Simulation summary

compound & space group & case & measured & theory & remark & result \\
\hline
PbCdSnTe3 & Imm2 & (010) surface, 6.3 Å film & - & DFT (LDA) & - & EA 4.41 eV \\
MnCoAl₁₂ & Amm2, #38 & V_Al⁰ (next to 10 Al and 1 Mn), 42 atoms/cell & - & hybrid DFT (HSE06) & - & D(E) averaged from about 0.4 eV below to about 0.4 eV above EF 0.234 states/eV per atom \\
Y₇In₂Se₃ & C2/m, #12 & - & - & SevenNet-l3i5 (machine-learned potential) & - & V/N 27.3 Å3/atom \\
KNa₇O₄ & Imm2, #44 & - & - & DFT (PBEsol) & - & E_mix (ref. K₂O and Na₂O, both P42/mnm) 14.03 meV/atom \\
La2PdAgSb4 & P-4m2 & Cd substituting for Pd, 1 in 4 & - & r²SCAN-L & doubtful: it includes the strain energy of another functional's geometry & substitution energy 0.17 eV \\
Ca₃Ag₂ & P4/mbm, #127 & - & - & PET-OMat-S (machine-learned potential) & - & V/N 29.3 Å3/atom \\
TiTaMo₂ & P4/mmm, #123 & Sc_Ta, site fraction 1/8 & - & r²SCAN+SOC & - & D(E) averaged from about 0.4 eV below to about 0.4 eV above EF 1.236 states/eV per atom \\
Ba₂SrPd(010) surface & Immm, #71 & 9.1 Å thick & - & DFT (r2SCAN) & - & γ_surf 0.39 J/m^2 \\
Zr2TiNi4Sb4 & I-42m & neutral Zr vacancy, 33-atom cell & - & hybrid DFT (HSE06) & - & calculated energy gap between occupied and unoccupied states 0.000 eV \\
Sn2Ge3SeTe4 & Imm2 & (100) surface, 6.3 Å film & - & DFT (PBEsol) & - & γ_surf 0.48 J/m^2 \\
TaMn2Ga & P4/mmm & Li substituting for Ga, 1 in 8 & - & PBEsol+DMFT & - & long-time d-shell moment in the paramagnet (maximum over sites) 1.401 μB; max. d-shell μ_inst 2.345 μB \\
NbW & Amm2 & (010) surface, 11.2 Å film & - & HSE12s & doubtful: it includes the strain energy of another functional's geometry & γ_surf 3.58 J/m^2 \\
MoNiB₂(001) surface & Pnma, #62 & 8.9 Å thick & - & DFT (PBEsol) & - & D(E) averaged from about 0.2 eV below to about 0.2 eV above EF 0.373 states/eV per atom \\
Ba₆Zn₆Ge₃Sn₂Si & P6̄2m, #189 & - & - & PET-MAD-S 1.6 (machine-learned potential) & - & bulk modulus 45 GPa \\
CsRbSb₂S₄(100) surface & C2, #5 & 7.9 Å thick & - & r²SCAN+D4+SOC & doubtful: it includes the strain energy of another functional's geometry & γ_surf 0.18 J/m^2 \\
Sc₆Ru₅Sn(001) surface & Immm, #71 & 20.3 Å thick & - & HSEsol & - & WF 3.96 eV \\
AgCdHgAlS₄ & Ama2, #40 & - & - & DFT (PBEsol) & - & enthalpy of formation -0.52 eV per atom \\
cubic dizirconium carbide(001) surface & - & 9.3 Å thick & - & vdW-DF3-opt1 & - & D(E) averaged from about 0.2 eV below to about 0.2 eV above EF 0.628 states/eV per atom \\
Ta & Fd-3m & - & Ta (P-421m): volume = 18.44 Å³/atom (295 K, diffraction) & OFR2 & - & V/N 18.3 Å3/atom \\
scandium nickel borocarbide(100) surface & I4/mmm, #139 & 5.0 Å thick & - & vdW-DF3-opt2 & - & D(E) averaged from about 0.2 eV below to about 0.2 eV above EF 0.648 states/eV per atom \\
Zr₄N(110) surface & Cmce, #64 & 5.6 Å thick & - & DFT (r2SCAN) & - & γ_surf 2.23 J/m^2 \\
Ca5In2 & C2/c & Zn substituting for In, 1 in 8 & - & vdW-DF3-opt1 & doubtful: it includes the strain energy of another functional's geometry & substitution energy 1.04 eV \\
Ta₄MoC₄(100) surface & I4/m, #87 & 3.5 Å thick & - & DFT (r2SCAN) & - & WF 4.02 eV \\
W₃MoS₅Te₃ & P3m1, #156 & Sc_W (site 1 of 3), site fraction 1/9 & - & r²SCAN+rVV10 & - & a-axis lattice constant 3.318 Å; unit-cell parameter c 26.26 Å; average distance from the dopant site to its 6 nearest neighbors 2.662 Å; volumetric strain based on volume per atom 1.216 % \\
CsCl-type OsAl(110) surface & - & 8.5 Å thick & - & hybrid DFT (HSE06) & - & D(E) averaged from about 0.2 eV below to about 0.2 eV above EF 0.586 states/eV per atom \\
La₅Ag₃(110) surface & P4/mmm, #123 & 5.3 Å thick & - & MACE-MPA-0 (machine-learned potential) & - & γ_surf 0.66 J/m^2 \\
In6AsSb5 & Amm2 & - & - & vdW-DF-cx & - & calculated bandgap energy 0.00 eV \\
YAuSi(112̄0) surface & P6₃mc, #186 & 6.4 Å thick & - & DFT (PBEsol) & doubtful & D(E) averaged from about 0.2 eV below to about 0.2 eV above EF 0.569 states/eV per atom \\
V₃Sn & P4/mmm, #123 & v_Sn⁰, 32-atom supercell, V-rich conditions & - & hybrid DFT (HSE06) & doubtful: it includes the strain energy of another functional's geometry & ΔEf 3.13 eV \\
Sr₂CuPd & Cm, #8 & - & - & OFR2 & - & D(E) averaged from about 0.4 eV below to about 0.4 eV above EF 0.578 states/eV per atom \\
Ba₂PdO₃(001) surface & Immm, #71 & 19.8 Å thick & - & MACE-MPA-0 (machine-learned potential) & - & γ_surf 0.49 J/m^2 \\
Mg3Ag4Al & I4/mmm & - & - & DFT (PBEsol) & - & bulk modulus 82 GPa \\